DFT results

1. orthorhombic La$_3$NbO$_7$ (Cmcm): PBEsol volume per atom 14.6 Å^3/atom; vs lab value: volume = 15.01 Å³/atom (diffraction)
2. monoclinic GeZrSnO$_6$ (Cm): PBEsol volume per atom 12.2 Å^3/atom
3. monoclinic CdHg$_3$Zn$_2$Se$_6$ (Cm): HSE06 volume per atom 27.2 Å^3/atom
4. monoclinic Fr$_2$Ga$_2$Bi$_2$O (C2/m): BEEF-vdW volume per atom 36.1 Å^3/atom
5. monoclinic Mg$_2$TiPb (C2/m): SevenNet-0 (machine-learned potential) volume per atom 21.4 Å^3/atom
6. tetragonal HfTi$_5$N$_6$ (P4/mmm): r2SCAN+SOC volume per atom 9.9 Å^3/atom
7. orthorhombic SrZnO$_2$ (Pnma), 4 GPa: PET-MAD-S 1.6+D3(BJ) (machine-learned potential) volume per atom 13.0 Å^3/atom; vs lab value: SrZnO2 (Pnma) at ambient pressure: volume = 13.90 Å³/atom (diffraction)
8. Ba2OsBiO6 (R-3): mBEEF (remark: not the ground state) volume per atom 15.5 Å^3/atom
9. trigonal Mn$_2$AlPd$_9$ (P-3m1): PBEsol volume per atom 14.3 Å^3/atom
10. orthorhombic SnSi$_7$ (Pmm2): PET-OMat-S (machine-learned potential) volume per atom 22.0 Å^3/atom
11. trigonal InGa$_5$Sb$_6$ (P3m1): PET-OMat-S+D3(BJ) (machine-learned potential) volume per atom 29.9 Å^3/atom
12. rhombohedral Cd$_2$HgZnS$_4$ (R3m), +2% axial strain in the [1-100] direction: HSE06 volume per atom 24.3 Å^3/atom
13. orthorhombic Cs$_2$Mg$_3$SiAs$_4$ (C222): r2SCAN volume per atom 28.6 Å^3/atom
14. monoclinic Sn$_2$SSe$_3$ (Pm): r2SCAN+D3(BJ) volume per atom 25.5 Å^3/atom
15. orthorhombic Ti$_6$SnPb (Amm2): HISS volume per atom 17.7 Å^3/atom
16. CaMg2Au2 (I4/mmm): rMS-RPBEl volume per atom 22.9 Å^3/atom